Simulation summary

1. SnSi3 [P3m1], +3.6% uniaxial strain along [1-100], other dimensions held: r2SCAN (remark: without LO-TO splitting) highest optical phonon frequency at Γ 455 cm-1
2. Ga5P2As2Sb [I-4m2, No. 119]: GFN1-xTB (tight binding) (remark: without LO-TO splitting) highest optical phonon frequency at Γ 319 cm-1
3. InGa5N6 [Cm]: r2SCAN effective mass of electrons 0.15 m_e
4. Re2FeB2 [P4/mbm, No. 127]: r2SCAN unit-cell parameter a 5.375 Å, c-axis lattice parameter 3.436 Å, density ρ 15.05 g/cm^3, mean distance to the closest neighbouring atom 2.087 Å
5. Mg2PCl [R3m, No. 160], (0001)-plane biaxial strain: +2.4%: PBEsol calculated band gap E_g 0.22 eV
6. CaFCl [P63/mmc], +2% biaxial strain in the (11-20) plane: PBE E_strained − E_unstrained 2.183 meV/atom, average of the two in-plane principal stresses (tension taken as positive) 0.851 GPa
7. Al6PAs2Sb3 [P3m1, No. 156], (0001)-plane biaxial strain: +2.25%: PBEsol calculated band gap E_g 0.33 eV
8. KLaO2 [R-3m, No. 166]: PBEsol+D3(BJ) effective mass of electrons 0.79 m_e
9. Mn2TiMoO7 [Cm]: PBE+U hole effective mass (harmonic mean over directions) 1.359 m_e, largest on-site spin moment 4.508 Bohr magnetons
10. Cs2AgAlI6 [P4/mmm, No. 123]: PET-OMAD-S (machine-learned potential) atomic volume 38.0 Å³/atom
11. Pt2GaSb [Pmn2_1, No. 31]: PBEsol atomic volume 17.7 Å³/atom
12. fcc Ir [Fm-3m]: PBEsol atomic volume 14.0 Å³/atom; vs observed: volume = 14.15 Å³/atom (diffraction)
13. HfSn3O8 [Cmmm, No. 65]: r2SCAN density ρ 8.447 g/cm^3, mean distance to the closest neighbouring atom 2.183 Å, unit-cell parameter a 7.242 Å, lattice parameter b 10.14 Å, c-axis lattice parameter 3.548 Å, avg. NN distance at the Sn site (8 neighbors) 2.197 Å
14. dicalcium cuprate [Immm, No. 71]: PBEsol heat of formation -2.28 eV per atom
15. InGaSe2 [P-3m1, No. 164]: HSE06 calculated band gap E_g 1.22 eV
16. CsCl-type ruthenium monosilicide [Pm-3m, No. 221], (001)-plane biaxial strain: -1%: PET-OMat-S (machine-learned potential) E_strained − E_unstrained 4.476 meV/atom, average of the two in-plane principal stresses (tension taken as positive) -5.713 GPa
17. Cs2Pb2Br3I3 [Pmmm], at 2 GPa: HSE06@PBE calculated band gap E_g 1.22 eV; vs observed: Cs2Pb2Br3I3 (alloy, Pnma): band gap = 2.17 eV (film, 295 K, optical absorption)
18. ZrFePd [Imma, No. 74]: PET-OMat-S (machine-learned potential) heat of formation -0.36 eV per atom
19. W5Mo3 [R32, No. 155]: LDA (remark: doubtful) DOS near E_F (about ±0.2 eV) 0.482 states/eV per atom
20. rutile titanium dioxide [P4_2/mnm, No. 136]: PBEsol (remark: doubtful: it includes the strain energy of another functional's geometry) heat of formation -3.13 eV per atom; vs observed: formation enthalpy = -218 kcal/mol (rutile)
21. Co3Cu4 [R-3m, No. 166]: PET-OMat-S (machine-learned potential) atomic volume 11.4 Å³/atom
22. Sn11VO24 [Pmm2, No. 25]: PBE density ρ 6.574 g/cm^3, mean distance to the closest neighbouring atom 2.004 Å, unit-cell parameter a 7.381 Å, lattice parameter b 10.50 Å, c-axis lattice parameter 5.672 Å, average distance from the Sn site to its first coordination shell 2.282 Å
23. TiSiC2 [R3m]: LDA calculated band gap E_g 1.20 eV
24. Ti3Co5 [Im-3m]: SevenNet-l3i5 (machine-learned potential) K_0 165 GPa